At the PBE+D3(BJ) level, trigonal magnesium germanium nitride (P3m1, no. 156) shows an average volume per atom of 12.0 Å^3/atom.

At the PET-OMat-S (machine-learned potential) level, In8SeSTe6 (Cmm2) (+3% uniaxial strain along [010], other dimensions held) shows a strain-induced change in total energy of 2.567 meV/atom and a uniaxial stress (tension positive) of 0.799 GPa.

According to PBE, FeNiSbI (P3m1) has a DOS within ~0.2 eV of EF of 0.985 states/eV per atom, an average band velocity magnitude at EF of 2.309 10⁵ m/s, a DOS spin polarization near EF of -33.54 % and a largest on-site spin moment of 1.090 μ_B.

At the PBEsol level, rutile germanium oxide (P4_2/mnm, no. 136) (-0.8% axial strain in the [100] direction) shows a hole conductivity effective mass (directional harmonic mean) of 1.322 m_e, a strain-induced change in total energy of 0.369 meV/atom and a uniaxial stress (tension positive) of -1.344 GPa.

According to PET-OMat-S (machine-learned potential), rhombohedral CoRu4 (R-3m, no. 166) ((0001) in-plane biaxial strain of -1.2%) has an average volume per atom of 13.1 Å^3/atom.

According to HSE06, ZrPtS2Se2 (P2/m) has a calculated energy gap of 0.91 eV.

At the GFN1-xTB (tight binding) level, monoclinic Nb2S5Se2TeW2 (Pm, no. 6) (remark: doubtful: it relaxed to a cell whose proportions differ from the given one's by over 8%) shows an average volume per atom of 17.3 Å^3/atom.

At the LDA level, Ba2N (R-3m) shows a DOS within ~0.2 eV of EF of 0.688 states/eV per atom and an average band velocity magnitude at EF of 2.905 10⁵ m/s.

According to PBEsol, monoclinic GeO8TiZr2 (Cm, no. 8) ((010) in-plane biaxial strain of -3.6%) has a strain-induced change in total energy of 38.69 meV/atom and a ⟨σ∥⟩ (tension positive) of -13.67 GPa.

At the EAM (force field) level, bcc vanadium metal shows an average volume per atom of 13.9 Å^3/atom. Experimentally, it has a volume of 13.72 Å³/atom (diffraction).

At the LDA level, orthorhombic O9Pb3Ti2Zr (Cmmm, no. 65) (remark: doubtful: it includes the strain energy of another functional's geometry) shows an E_form of -2.64 eV/atom.

According to r²SCAN, cubic Cs2I6InK (Fm-3m, no. 225) (remark: doubtful) has a hole conductivity effective mass (directional harmonic mean) of 1.225 m_e.

At the PBE level, monoclinic Al2NbO8Ta (Cm, no. 8) ((001) biaxial strain, ε∥ = -3%, ε⊥ = 0) shows a calculated energy gap of 3.37 eV.

According to GW (G₀W₀@PBE), h-boron nitride (-2.4% axial strain in the [1-100] direction) has a calculated energy gap of 5.24 eV. As measured, unstrained BN (hexagonal (α-BN), P63/mmc) has a band gap of 6.0 eV (approximate).

According to PBEsol, rhombohedral indium gallium zinc oxide (R3m, no. 160) ((0001) in-plane biaxial strain of -2.4%) has a strain component in the direction normal to (0001) of 2.288 %.

At the PBEsol level, orthorhombic MoSi4Ti (Amm2, no. 38) (-1.6% axial strain in the [100] direction) shows a DOS within ~0.2 eV of EF of 0.592 states/eV per atom, a strain-induced change in total energy of 1.553 meV/atom and a uniaxial stress (tension positive) of -2.299 GPa.